Calculated properties

CBrN (space group No. 160) | PET-MAD-S 1.6+D3(BJ) (machine-learned potential) (remark: without LO-TO splitting) | ω_max(Γ) 2185 1/cm; vs measured: CBrN (Pmmn): highest zone-centre phonon 2190 cm⁻¹ (polycrystal, 78 K, Raman)
Ni7Zn3 (space group No. 12) | MACE-MPA-0 (machine-learned potential) (remark: without LO-TO splitting) | ω_max(Γ) 253 1/cm
Mo2IrCo (space group P4/mmm) | MACE-MPA-0 (machine-learned potential) (remark: without LO-TO splitting) | ω_max(Γ) 199 1/cm
Ti2Co5NiAl4 (space group No. 139) | DFT-PBEsol (remark: without LO-TO splitting) | ω_max(Γ) 384 1/cm